BC8 C; hybrid DFT (HSE06); calculated direct band gap 3.530 eV; vs experimental value: C (diamond): smallest direct gap 7.3 eV (E0' transition)
CGePb$_{4}$ [P3m1]; DFT-PBEsol; atomic volume 26.3 Å3/atom
GeHfSiZr [Pmm2]; PET-OMAD-S (machine-learned potential); ΔE$_{f}$ -0.59 eV atom⁻¹
MgTe [Fm-3m], started as P3121; DFT (LDA); ΔE$_{f}$ -0.86 eV atom⁻¹; vs experimental value: MgTe (wurtzite, P63mc): formation enthalpy -209.3 kJ/mol (298 K)
hcp Co; DFT-PBEsol; lattice parameter a 2.457 Å; c-axis length 3.970 Å; density 9.433 g/cm³; average nearest-neighbour interatomic distance 2.440 Å; vs experimental value: a = 2.51, c = 4.07 Å (hcp), density 8800 kg/m³ (ε, hexagonal)
Hf$_{2}$N$_{4}$TiZr [R3m]; DFT-PBEsol; lattice parameter a 3.147 Å; c-axis length 30.74 Å; density 10.44 g/cm³; average nearest-neighbour interatomic distance 2.204 Å; shortest Zr–neighbor distance in the first coordination shell 2.250 Å; distance from Zr to its farthest first-shell neighbor 2.279 Å
Ag$_{3}$CoNi$_{2}$ [Cm]; DFT-PBEsol; spin polarization ratio near the Fermi energy -74.11 %; maximum local spin moment 1.770 μB
F$_{5}$MnPdRb [Imma]; PBE+U; net magnetization 0.00 μB per atom
Cu$_{2}$Ni$_{2}$O$_{3}$ [Fddd]; PBE+U; ΔE$_{f}$ -0.82 eV atom⁻¹
NbRu2Co [P4/mmm]; DFT-PBE; average DOS within approximately ±0.2 eV of the Fermi level 1.156 states/eV per atom; mean carrier speed at the Fermi energy 3.683 10⁵ m/s; G$_{Hill}$ 120.7 GPa; Young's modulus (Voigt–Reuss–Hill average) 313.0 GPa; elastic tensor component C$_{11}$ 357.7 GPa; elastic tensor component C$_{12}$ 200.3 GPa
Rb2Se3 [Cmc21], -1.5% uniaxial strain along [010]; DFT-PBEsol; atomic volume 32.0 Å3/atom; vs experimental value: unstrained Rb2Se3 (Cmc21): volume 34.02 Å³/atom (diffraction)
Hf$_{2}$O$_{6}$PbSr [P4/mmm], P = 12 GPa; DFT (LDA); lattice parameter a 4.000 Å; c-axis length 8.005 Å; density 9.695 g/cm³; average nearest-neighbour interatomic distance 2.161 Å; ⟨d$_{NN}$⟩ (Pb site, 12-fold coordination) 2.855 Å